DFT results

HSE06 hybrid DFT run on CsB2AsO6 (Ima2) finished: calculated lowest direct bandgap = 4.33 eV
r2SCAN+U run on melilite-type Ba2CoSi2O7 finished: calculated lowest direct bandgap = 3.94 eV
HSE06 hybrid DFT run on BaSr2Ta2O8 (R-3m) finished: calculated lowest direct bandgap = 5.86 eV, crystal density = 6.29 g cm⁻³, E_compound − E_competing phases = 79 meV/atom
GGA-PBE run on Cu2MoO4 (I4_1/amd) finished: calculated lowest direct bandgap = 1.72 eV
r2SCAN meta-GGA run on Tl4SnS4 (P21) finished: calculated lowest direct bandgap = 1.98 eV; vs experiment: Tl4SnS4 (P21/c): band gap = 2.0 eV
HSE06 hybrid DFT run on NaMg4As3 (R-3m) finished: calculated lowest direct bandgap = 1.63 eV
HSE06 hybrid DFT run on Lu2B4O8(C2O4) (P-1) finished: calculated lowest direct bandgap = 5.48 eV
r2SCAN meta-GGA run on KNaNbOF5 (Pna2_1) finished: calculated lowest direct bandgap = 5.21 eV
r2SCAN+U run on Li2CrMoO4 (R-3m) finished: calculated lowest direct bandgap = 2.64 eV
HSE06 hybrid DFT run on cubic silver metaniobate finished: calculated lowest direct bandgap = 3.03 eV; vs experiment: AgNbO3 (Pbcm): band gap = 2.8 eV (polycrystal, UV-vis absorption)
r2SCAN meta-GGA run on Na2Ag2F9 (C2) finished: calculated lowest direct bandgap = 0.94 eV
HSE06 hybrid DFT run on BaPaNbO6 (P-6c2) finished: calculated lowest direct bandgap = 4.98 eV